DFT results

Compound & Symmetry & System & Method & Remark & Result & expt. \\
\hline
Sn$_{3}$S$_{4}$Se$_{2}$ & - & 2D form & DFT-PBE & doubtful & E$_{vac}$ − E$_{CBM}$ 5.24 eV & - \\
H$_{2}$CdO$_{2}$ & - & substitutional phosphorus impurity at the oxygen site in a sheet, x_P = 25% & DFT (LDA) & doubtful & work function Φ 2.81 eV & - \\
1T-HfS$_{2}$ & #164 & 2D form, 1L nanosheet & DFT-PBE & - & ionization energy 6.58 eV & - \\
2H β-GaSe & - & 2D form, number of layers: 2 & HSE06@PBE & - & calculated lowest direct bandgap 2.300 eV & bulk GaSe (P63/mmc): smallest direct gap 1.97 eV (powder, diffuse reflectance) \\
tetragonal ordered Ta$_{0.5}$Nb$_{0.5}$Ru$_{3}$ & #123 & neutral tantalum-site vacancy, 32-atom supercell & DFT-PBEsol & - & mean radial shift ⟨Δr⟩ of the defect's first neighbours (negative if inward) -0.082 Å; maximum atomic displacement in the host lattice 0.103 Å & - \\
(11-20) rhombohedral ordered Ge$_{0.5}$Sn$_{0.5}$S$_{0.5}$Se$_{0.5}$ surface & #160 & 8.0 Å thick film & DFT-r2SCAN & - & calculated lowest direct bandgap 1.340 eV & - \\
monoclinic ordered W$_{0.75}$Mo$_{0.25}$S$_{2}$ & #8 & - & DFT-HSE06 & - & calculated energy gap 1.45 eV & W0.75Mo0.25S2 (alloy, P63/mmc): optical gap 1.9 eV (1 layer, reflectance contrast at room temperature) \\
rhombohedral ordered Sc$_{0.6}$In$_{0.4}$N & #166 & substitutional titanium impurity at the scandium site (site 1 of 2), x_Ti = 16.7% & DFT-PBEsol & - & lattice parameter along the a axis 3.196 Å; length of lattice vector c 39.05 Å; mean distance between the dopant and its 6 nearest neighbours 2.184 Å; relative change in mean atomic volume -1.918 % & - \\
orthorhombic Br3 Cl3 Ru2 & Amm2, no. 38 & neutral Br monovacancy (site 2 of 2), 32-atom supercell & DFT-r2SCAN & doubtful & mean density of states in a window of roughly ±0.4 eV centred on E$_{F}$ 0.542 states/eV per atom & - \\
Ti & - & (0001) thin film, roughly 12 Å in thickness, outermost Ti sites occupied by Zr & DFT-PBEsol & - & ⟨d$_{NN}$⟩ 2.686 Å; thickness t measured between outermost atomic centres 11.26 Å; nearest-neighbour distance from a substitution site to the rest of the slab 2.816 Å & - \\
orthorhombic CGeSi$_{4}$ & #44 & - & DFT-PBEsol & - & lattice parameter along the a axis 3.587 Å; unit-cell parameter b 3.593 Å; length of lattice vector c 15.51 Å; density 3.273 g/cm³; ⟨d$_{NN}$⟩ 2.169 Å; shortest nearest-neighbor distance 2.039 Å & - \\
rhombohedral ordered Ge$_{0.75}$Si$_{0.25}$ & #160 & substitutional antimony impurity at the germanium site (next to 1 Ge and 3 Si), 1/21 substitution & rSCAN & doubtful: it includes the strain energy of another functional's geometry & substitution energy E$_{sub}$ 1.07 eV & - \\
tetragonal CuYAs$_{2}$ & #129 & substitutional phosphorus impurity at the arsenic site (4-fold site), 1/16 substitution & DFT-r2SCAN & - & lattice parameter along the a axis 3.873 Å; length of lattice vector c 9.923 Å; mean distance between the dopant and its 4 nearest neighbours 2.394 Å; relative change in mean atomic volume -0.643 % & - \\
orthorhombic Pt$_{5}$PdFe$_{2}$ & #69 & - & DFT-r2SCAN & - & net magnetic moment μ 1.04 μB per atom & - \\
hexagonal Pt$_{2}$Si$_{3}$ & #194 & - & MACE-MPA-0 (machine-learned potential) & - & volume per atom 16.0 Å³/atom & - \\
hexagonal ZrN & #194 & substitutional bismuth impurity at the zirconium site, 1/18 substitution & DFT-r2SCAN & - & substitution energy E$_{sub}$ 6.97 eV & - \\